Simulation summary

A neutral Sn antisite on the Hf site in orthorhombic Hf₂SnSiO₈ (space group Immm) (calculated in a cell of 36 atoms) was studied in HSE06@PBE, where its calculated maximum gap around the Fermi energy equals 4.054 eV and its calculated HOMO-LUMO energy gap ΔEHL equals 4.054 eV.
monoclinic InCu₇O₄ (indium copper oxide) (space group P2/m) was studied in HSE06 hybrid DFT, where its calculated maximum gap around the Fermi energy equals 0.519 eV and its calculated HOMO-LUMO energy gap ΔEHL equals 0.519 eV.
A substitutional Zn impurity at the Al site (next to 4 As) in rhombohedral ordered AlP₀.₅As₀.₅ (space group R3m) (1-in-16 replacement) was studied in GGA-PBE (remark: doubtful: the moment doesn't fit the electron count, so bands are partly filled on this k-mesh), where its calculated maximum gap around the Fermi energy equals 1.086 eV and its calculated HOMO-LUMO energy gap ΔEHL equals 0.000 eV.
Si6ON7 (space group Pm) (middle pair) was studied in GGA-PBEsol, where its calculated maximum gap around the Fermi energy equals 2.053 eV and its calculated HOMO-LUMO energy gap ΔEHL equals 2.053 eV.
Within GGA-PBEsol, orthorhombic ordered Ga₀.₂Al₀.₈N (space group Imm2) is found to have a calculated maximum gap around the Fermi energy of 3.058 eV and a calculated HOMO-LUMO energy gap ΔEHL of 3.058 eV.
Within HSE06 hybrid DFT, half-Heusler PtYSb is found to have a calculated maximum gap around the Fermi energy of 0.695 eV and a calculated HOMO-LUMO energy gap ΔEHL of 0.695 eV. When it is measured, the band gap is 0.16 eV (high-temperature resistivity).
Within DFT-LDA, Al substituting for Zn (site 2 of 2) in MgZn4O5 (space group I-4m2) (12.5% Al) is found to have a calculated maximum gap around the Fermi energy of 1.060 eV and a calculated HOMO-LUMO energy gap ΔEHL of 0.000 eV. In experiments on Mg0.2Zn0.8O (wurtzite, P63mc), the band gap is 3.58 eV (film, 300 K, UV-Vis transmittance and reflectance).
Within HSE06@PBE, a neutral Ca antisite on the Sr site in orthorhombic SrCaSi (strontium calcium silicide) (space group Pnma) (calculated in a cell of 24 atoms) is found to have a calculated maximum gap around the Fermi energy of 0.902 eV and a calculated HOMO-LUMO energy gap ΔEHL of 0.902 eV.
Se substituting for Te in Cd3HgTe4 (space group P-43m) (1 in 16) was studied in PBE0@PBE, where its calculated maximum gap around the Fermi energy equals 1.815 eV and its calculated HOMO-LUMO energy gap ΔEHL equals 1.815 eV. Experiment gives Cd0.75Hg0.25Te (alloy, F-43m) an optical gap of 1.03 eV (film, electrodeposited, annealed at 300 C, optical absorption).
Within HSE06 hybrid DFT, a substitutional Zr impurity at the Hf site in orthorhombic ordered Hf₀.₅Ti₀.₅O₂ (space group Pmc2₁) (1-in-4 replacement) is found to have a calculated maximum gap around the Fermi energy of 4.331 eV and a calculated HOMO-LUMO energy gap ΔEHL of 4.331 eV. As measured, Hf0.5Ti0.5O2 (orthorhombic, Pbcn) has an optical gap of 3.42 eV (film, annealed, indirect allowed transition, XPS Hf:Ti 0.38:0.62, optical absorption).
A substitutional Ga impurity at the Ge site in tetragonal Ge₂SiN₄ (space group I-42d) (1-in-8 replacement) was studied in HSE06 hybrid DFT, where its calculated maximum gap around the Fermi energy equals 3.585 eV, its calculated HOMO-LUMO energy gap ΔEHL equals 0.000 eV, its total spin magnetic moment of the cell equals 1 μB and its max. atomic spin moment ms equals 0.153 μB.
Within HSE06@PBE, a neutral Zr-on-Sn antisite in ZrSnS2Se2 (space group P3m1) (24-atom cell) is found to have a calculated maximum gap around the Fermi energy of 0.788 eV and a calculated HOMO-LUMO energy gap ΔEHL of 0.788 eV.
A neutral Ga vacancy (site 4 of 5) in Ga5AlN6 (space group Cm) (36-atom cell) was studied in HSE06@PBE, where its calculated maximum gap around the Fermi energy equals 1.314 eV, its calculated HOMO-LUMO energy gap ΔEHL equals 0.492 eV, its total spin magnetic moment of the cell equals 3 μB and its max. atomic spin moment ms equals 0.229 μB.
A substitutional Cu impurity at the Li site in cubic Li₃NbS₄ (lithium niobium sulfide) (space group P-43m) (1-in-12 replacement) was studied in HSE06 hybrid DFT, where its calculated maximum gap around the Fermi energy equals 3.357 eV and its calculated HOMO-LUMO energy gap ΔEHL equals 3.357 eV.
Ge3Si3N8 (space group Pm) was studied in PBE+D3(BJ), where its calculated maximum gap around the Fermi energy equals 3.059 eV and its calculated HOMO-LUMO energy gap ΔEHL equals 3.059 eV.
CeO2 (space group I41/amd) was studied in r2SCAN+D3(BJ)-ATM, where its calculated maximum gap around the Fermi energy equals 2.082 eV and its calculated HOMO-LUMO energy gap ΔEHL equals 2.082 eV. Experiment gives CeO2 (fluorite, Fm-3m) a band gap of 3.23 eV (diffuse reflectance).
A substitutional S impurity at the N site (next to 3 In and 3 Sc) in rhombohedral Sc₂In₂GaN₅ (scandium indium gallium nitride) (space group R3m) (1-in-20 replacement) was studied in rVV10, where its calculated maximum gap around the Fermi energy equals 0.855 eV and its calculated HOMO-LUMO energy gap ΔEHL equals 0.000 eV.
Within PBEsol+D3, γ-Ge3N4 (space group Fd-3m) is found to have a calculated maximum gap around the Fermi energy of 1.899 eV and a calculated HOMO-LUMO energy gap ΔEHL of 1.899 eV.
Within GGA-PBEsol, a neutral Sc-site vacancy in rhombohedral ScGaAl₂O₆ (scandium gallium aluminum oxide) (space group R3) (calculated in a cell of 40 atoms) is found to have a calculated maximum gap around the Fermi energy of 3.724 eV and a calculated HOMO-LUMO energy gap ΔEHL of 0.000 eV.
α-Mg₃Sb₂ (ε_biaxial = -1.5%, strain plane (0001)) was studied in GGA-PBEsol, where its calculated maximum gap around the Fermi energy equals 0.236 eV and its calculated HOMO-LUMO energy gap ΔEHL equals 0.236 eV. In the lab, unstrained Mg3Sb2 (α, P-3m1) shows a band gap of 0.82 eV (298 K).
Within GGA-PBEsol, a substitutional In impurity at the Cd site (site 2 of 4) in trigonal ordered CdS₀.₇₅Se₀.₂₅ (space group P3m1) (doped with 6.25% indium) is found to have a calculated maximum gap around the Fermi energy of 0.414 eV and a calculated HOMO-LUMO energy gap ΔEHL of 0.000 eV.
N substituting for O (site 2 of 6) in HfZr3O8 (space group Amm2) (6.25% N) was studied in HSE06@PBE, where its calculated maximum gap around the Fermi energy equals 3.153 eV, its calculated HOMO-LUMO energy gap ΔEHL equals 1.634 eV, its total spin magnetic moment of the cell equals 1 μB and its max. atomic spin moment ms equals 0.226 μB.
Within GGA-PBE, cubic ordered Zn₀.₇₅Cd₀.₂₅Se (space group P-43m) is found to have a calculated maximum gap around the Fermi energy of 0.907 eV and a calculated HOMO-LUMO energy gap ΔEHL of 0.907 eV. When Zn0.75Cd0.25Se (alloy, F-43m) is measured, the band gap is 2.46 eV (film, 15 K, photoluminescence).
A substitutional Br impurity at the Te site (site 2 of 4) in triclinic SnGeBi₄Te₈ (space group P-1) (1-in-16 replacement) was studied in r2SCAN+rVV10, where its calculated maximum gap around the Fermi energy equals 0.691 eV and its calculated HOMO-LUMO energy gap ΔEHL equals 0.000 eV.
Within GGA-PBEsol, a neutral N interstitial in GeSi2N4 (space group Cc) (28-atom cell) is found to have a calculated maximum gap around the Fermi energy of 1.248 eV and a calculated HOMO-LUMO energy gap ΔEHL of 0.404 eV.
The neutral Zn self-interstitial in zinc blende ZnS (calculated in a cell of 32 atoms) was studied in HSE06@PBE, where its calculated maximum gap around the Fermi energy equals 2.297 eV and its calculated HOMO-LUMO energy gap ΔEHL equals 1.059 eV. In the lab, undoped ZnS (sphalerite, F-43m) shows a band gap of 3.7 eV (0 K).
Within r2SCAN+D4, a substitutional Cu impurity at the Zn site in trigonal Mg₂ZnO₃ (magnesium zinc oxide) (space group P-3m1) (1-in-9 replacement) is found to have a calculated maximum gap around the Fermi energy of 2.454 eV and a calculated HOMO-LUMO energy gap ΔEHL of 0.000 eV.
Cl substituting for O (site 3 of 6) in Pb3ZrTi2O9 (space group Cm) (1 in 18) was studied in RPBE (remark: doubtful: the moment doesn't fit the electron count, so bands are partly filled on this k-mesh), where its calculated maximum gap around the Fermi energy equals 2.106 eV and its calculated HOMO-LUMO energy gap ΔEHL equals 0.000 eV.
Within HSE03, a neutral Se antisite on the S site (site 2 of 3) in trigonal Sn₂TiS₃Se₃ (space group P3m1) (calculated in a cell of 36 atoms) is found to have a calculated maximum gap around the Fermi energy of 0.762 eV and a calculated HOMO-LUMO energy gap ΔEHL of 0.762 eV.
Within GGA-PBE, monoclinic Cu₂GaAlO₄ (copper gallium aluminum oxide) (space group P2/m) is found to have a calculated maximum gap around the Fermi energy of 1.282 eV and a calculated HOMO-LUMO energy gap ΔEHL of 1.282 eV. In experiments on CuAl0.5Ga0.5O2 (alloy, R-3m), the band gap is 2.84 eV (optical absorption).
Within r2SCAN meta-GGA, rhombohedral Mg₂AlNbO₆ (magnesium aluminum niobium oxide) (space group R3) is found to have a calculated maximum gap around the Fermi energy of 4.401 eV and a calculated HOMO-LUMO energy gap ΔEHL of 4.401 eV.
Within rev-vdW-DF2, a substitutional K impurity at the Tl site in rhombohedral TlPF₆ (space group R-3m) (1-in-4 replacement) is found to have a calculated maximum gap around the Fermi energy of 6.051 eV and a calculated HOMO-LUMO energy gap ΔEHL of 6.051 eV.